PuNTe (space group P4/nmm, No. 129), Sb dopant on a Te site, 12.5% Sb-doped | rVV10 | N(E) within ~0.4 eV of EF: 1.409 states/eV per atom | spin polarisation in the vicinity of the Fermi level: 68.47 % | total magnetization of the cell: 30 μ_B | largest local spin magnetic moment μ_spin: 3.684 μ_B
MgYAl (space group P6_3/mmc, No. 194), (10-10)-oriented surface, t_film = 4.4 Å | HSE | computed band gap Eg: 0.00 eV
Ti4Nb3Pt2 (space group P-3m1, No. 164) | r²SCAN | lattice parameter a: 4.450 angstrom | unit-cell parameter c: 8.497 angstrom
TiNi2Si2 (space group I4/mmm), neutral C interstitial, 25-atom cell, from the pure elements | HSE (remark: doubtful: it includes the strain energy of another functional's geometry) | energy of formation: 1.78 eV
B-V2O5, C dopant on an O site (site 1 of 3), 5% C-doped | DD-r²SCANH | computed max. energy gap near EF: 1.639 eV | computed energy gap between occupied and unoccupied states: 1.639 eV | total magnetization of the cell: 2 μ_B | largest local spin magnetic moment μ_spin: 0.850 μ_B [measured: undoped V2O5 (Pmmn): optical gap 2.31 eV (powder, diffuse reflectance)]
MgZrPd2 (space group Fm-3m, No. 225) | PBEsol+DMFT | max. long-lived d moment (PM state): 0.008 μ_B | max. instantaneous d moment: 0.703 μ_B | quasiparticle mass enhancement: 1.008
CoPt2Ni3 (space group Cm, No. 8) | r²SCAN | average volume per atom: 12.5 Å³ per atom
SrCaMg8Ge6 (space group I4/mmm, No. 139) | WC | average volume per atom: 22.4 Å³ per atom